Within r2SCAN, InNbO₄ (space group Cmmm) is found to have a cell volume per atom of 12 Å³/atom. In experiments on InNbO4 (P2/c), the volume is 11.96 Å³/atom (diffraction).
Within r2SCAN, Hf₂TiRu₃ (space group P4/mmm) is found to have a cell volume per atom of 16 Å³/atom.
YAcFe₂O₆ (space group Cm) was studied in r²SCAN+U, where its cell volume per atom equals 12 Å³/atom.
Within r²SCAN+rVV10, InSbTe₄ (space group C2/m) is found to have a cell volume per atom of 31 Å³/atom.
Y(SO₄)(OH) (space group P2₁/c) was studied in r2SCAN, where its cell volume per atom equals 11 Å³/atom. In the lab, it shows a volume of 11.06 Å³/atom (293 K, diffraction).
La2CrO6 (space group C2/c) was studied in r2SCAN, where its cell volume per atom equals 14 Å³/atom. Experimentally, it has a volume of 14.26 Å³/atom (diffraction).
Within r2SCAN, FeIr₇ (space group Fm3̄m) is found to have a cell volume per atom of 14 Å³/atom.
La₂MgRh₄As₃ (space group P4̄m2) was studied in r2SCAN, where its cell volume per atom equals 19 Å³/atom.
Li₄ScSbO₆ (space group C2) was studied in r2SCAN, where its cell volume per atom equals 10 Å³/atom.
TlCuMnTe₂Se (space group P2₁/m) was studied in r²SCAN+rVV10, where its cell volume per atom equals 25 Å³/atom.
ScZr₂Ni₃ (space group P4/mmm) was studied in r2SCAN, where its cell volume per atom equals 16 Å³/atom.
RbSeH·H₂O (space group Cmc2₁) was studied in r²SCAN+rVV10, where its cell volume per atom equals 17 Å³/atom.
HfZr2Ni (space group Cmcm) was studied in r2SCAN, where its cell volume per atom equals 20 Å³/atom.
Pd3PtAu2 (space group Cmmm) was studied in r2SCAN, where its cell volume per atom equals 16 Å³/atom.
Within r2SCAN, ZrGe3 (space group Cmcm) is found to have a cell volume per atom of 18 Å³/atom.
Within r2SCAN, TiV (space group P4/nmm) is found to have a cell volume per atom of 16 Å³/atom.
Within r²SCAN+rVV10, Ba₆N₃IBr₂ (space group P3̄m1) is found to have a cell volume per atom of 30 Å³/atom.
Within r2SCAN, CuAgAu₂ (space group P4/mmm) is found to have a cell volume per atom of 16 Å³/atom.
Ta₂Cr₄Zn₃C₃ (space group C2/c) was studied in r2SCAN, where its cell volume per atom equals 12 Å³/atom.
Within r²SCAN+rVV10, RbPuGe₂Cl₈ (space group P1̄) is found to have a cell volume per atom of 30 Å³/atom.
Rb2AgInAs2 (space group Ibam) was studied in r²SCAN+rVV10, where its cell volume per atom equals 29 Å³/atom.
La₄P₂TeSe (space group P2/m) was studied in r²SCAN+rVV10, where its cell volume per atom equals 29 Å³/atom.
HfRhAu (space group I4mm) was studied in r2SCAN, where its cell volume per atom equals 17 Å³/atom.
Within r2SCAN, La6ZnAl3 (space group P21/m) is found to have a cell volume per atom of 29 Å³/atom.
(O₂)Zn₂F₆ (space group P2/c) was studied in r²SCAN+rVV10, where its cell volume per atom equals 14 Å³/atom.
Within r2SCAN, Y₂Pt₅Au (space group Pbam) is found to have a cell volume per atom of 18 Å³/atom.
Within r2SCAN, BaTcH9 (space group P63/mmc) is found to have a cell volume per atom of 10 Å³/atom.
Ba2CdPaS5 (space group Cmc21) was studied in r²SCAN+rVV10, where its cell volume per atom equals 27 Å³/atom.
Ca₄FeSn₈ (space group Pmm2) was studied in r2SCAN, where its cell volume per atom equals 27 Å³/atom.
HfCo₃Ga₂ (space group Cmmm) was studied in r2SCAN, where its cell volume per atom equals 13 Å³/atom.
BaVWO₆ (space group C2) was studied in r²SCAN+U, where its cell volume per atom equals 15 Å³/atom.
Within r2SCAN, Ra₂SrUO₆ (space group P2₁/c) is found to have a cell volume per atom of 18 Å³/atom.